DFT results

Cd3SnMgSe5 in R3m; DFT-r2SCAN; density: 6.217 g/cm³; mean distance to the nearest neighbour: 2.839 Å; lattice constant a: 4.041 Å; lattice constant c: 49.57 Å; mean distance from the Mg site to its 6 nearest neighbours: 2.785 Å
B4P3As in Amm2, No. 38; DFT-r2SCAN; longitudinal speed of sound in a polycrystal: 10.28 km/s; transverse speed of sound in a polycrystal: 6.741 km/s; elastic Debye temperature: 956.7 K
MoSnPtSe6 in P3m1, No. 156; r2SCAN+rVV10; lattice constant a: 3.659 Å; lattice constant c: 17.81 Å; density: 7.103 g/cm³; mean distance to the nearest neighbour: 2.590 Å
Cu2Co2Ti3 in I4/mmm, No. 139, pressurized to 6 GPa; MACE-MPA-0 (machine-learned potential); volume: 13.2 Å³/atom
AlGaInAs3 in P3m1, No. 156; DFT-r2SCAN; hole mass (harmonic mean over directions): 0.141 m_e
CrMo2HfN4 in P3m1, No. 156; SCAN; density of states within about 0.2 eV of the Fermi level: 0.486 states/eV per atom; largest spin moment on one atom: 0.000 μB
TiVSi4 in F222, No. 22, ε_biax = +1.5% in the (001) plane; DFT-PBEsol; volume: 13.4 Å³/atom
NbYN2 in P3m1, No. 156, P3m1 chemical order, 25% hetero-pairs; MACE-MPA-0 (machine-learned potential); energy relative to the P63/mmc order: 127.1 meV/atom
Rb2SBr4 in I4/mmm, No. 139, strained +1.5% in shear between [100] and [001]; PBEsol+D3; hole mass (harmonic mean over directions): 4.687 m_e; energy relative to the unstrained cell: 0.167 meV/atom; shear stress: 0.104 GPa
ordered Hg0.2Zn0.8S0.4Se0.6 in R3m, No. 160, ε_biax = -0.8% in the (10-10) plane; DFT-HSE06; theoretical band gap: 1.86 eV
MoCoSi in P4/nmm; DFT (LDA) (remark: doubtful: it includes the strain energy of another functional's geometry); formation energy: -0.47 eV/atom
Cu8Ge in I4/mmm, No. 139, ε_biax = -0.5% in the (001) plane; DFT-r2SCAN; density of states within about 0.2 eV of the Fermi level: 0.267 states/eV per atom; energy relative to the unstrained cell: 0.344 meV/atom; mean in-plane stress, positive in tension: -0.791 GPa
Sr4Ga6O12S in I-43m; DFT-r2SCAN; Poisson's ratio (Hill average): 0.394; longitudinal speed of sound in a polycrystal: 5.328 km/s; transverse speed of sound in a polycrystal: 2.225 km/s; elastic Debye temperature: 282.2 K
SnZnCu2S2Se2 in P1, No. 1, P1 chemical order, 67% hetero-pairs; r2SCAN0; theoretical band gap: 1.97 eV
Al3Fe5 in Im-3m, No. 229, ε_biax = -1% in the (001) plane; DFT-PBEsol; density: 6.762 g/cm³; mean distance to the nearest neighbour: 2.431 Å; shortest distance from Al to its first shell of neighbours: 2.431 Å; longest distance from Al to its first shell of neighbours: 2.431 Å; strain normal to the (001) plane: 1.027 %
CH3Br in P21/c, No. 14; HSE06+D3(BJ) (remark: doubtful); hole mass (harmonic mean over directions): 2.980 m_e
bismuth niobate in I41/a, No. 88; DFT-HSE06; volume: 13.3 Å³/atom [measured: BiNbO4 (P-1): volume = 13.55 Å³/atom (diffraction)]
PdSrAs2O6 in R3m, No. 160; DFT-PBEsol; electron effective mass: 0.93 m_e
Nb10Mo in C2/m; DFT-HSE06; volume: 17.6 Å³/atom
chalcopyrite CuAlSe2 in I-42d, +3% biaxial strain in the (100) plane; DFT-PBEsol; electron effective mass: 0.10 m_e
In6GaN7 in R3; SevenNet-l3i5+D3(BJ) (machine-learned potential); elastic constant C44: 43.83 GPa; Poisson's ratio (Hill average): 0.334; Vickers hardness (empirical estimate): 7.698 GPa; longitudinal speed of sound in a polycrystal: 5.520 km/s; transverse speed of sound in a polycrystal: 2.756 km/s; elastic Debye temperature: 372.1 K
ω-titanium, strained +1.2% in shear between [11-20] and [1-100]; PET-OMat-S (machine-learned potential); energy relative to the unstrained cell: 0.387 meV/atom; shear stress: 0.651 GPa
HfZnCuLiS4 in P222, No. 16, +2% strain applied along the [010] axis; DFT-PBEsol; hole mass (harmonic mean over directions): 1.275 m_e; energy relative to the unstrained cell: 0.817 meV/atom; uniaxial stress, positive in tension: 0.703 GPa
AlRuSr2O6 in Fm-3m, No. 225; DFT-PBEsol (remark: not the ground state); density of states within about 0.2 eV of the Fermi level: 0.313 states/eV per atom; spin polarisation near the Fermi level: 11.66 %; largest spin moment on one atom: 1.200 μB
C8H14O4 in P1, No. 1, pressurized to 2 GPa; PET-OMAD-S+D3(BJ) (machine-learned potential); volume: 7.0 Å³/atom [measured: C8H14O4 (P1) at ambient pressure: volume = 8.53 Å³/atom (296 K, diffraction)]
CuKSe in P63/mmc, No. 194; DFT-r2SCAN; median energy of the optical transitions: 4.364 eV
IrFe3 in P63/mmc, No. 194; vdW-DF3-opt2; density of states within about 0.2 eV of the Fermi level: 1.211 states/eV per atom
C16H8N2 in P-1, No. 2, pressurized to 1 GPa; r2SCAN+D3(BJ) (remark: doubtful: the cell isn't fully relaxed); volume: 9.5 Å³/atom [measured: C16H8N2 (P-1) at ambient pressure: volume = 10.38 Å³/atom (103 K, diffraction)]
InCdLiSe3 in Cm, No. 8, (010)-plane biaxial strain: +3%, cell clamped out of plane; DFT-HSE06; electron effective mass: 0.18 m_e
ordered Sr0.5Ca0.5AgAs0.5P0.5 in P-3m1, No. 164, ε_biax = +1.5% in the (0001) plane; SevenNet-0 (machine-learned potential); energy relative to the unstrained cell: 4.292 meV/atom; mean in-plane stress, positive in tension: 1.867 GPa
Li2SrSiTe4 in I222, No. 23; PET-MAD-S 1.6 (machine-learned potential); bulk modulus: 29 GPa
Al2Cu2AgRh3 in Pmmm, No. 47; rVV10; density of states within about 0.2 eV of the Fermi level: 0.367 states/eV per atom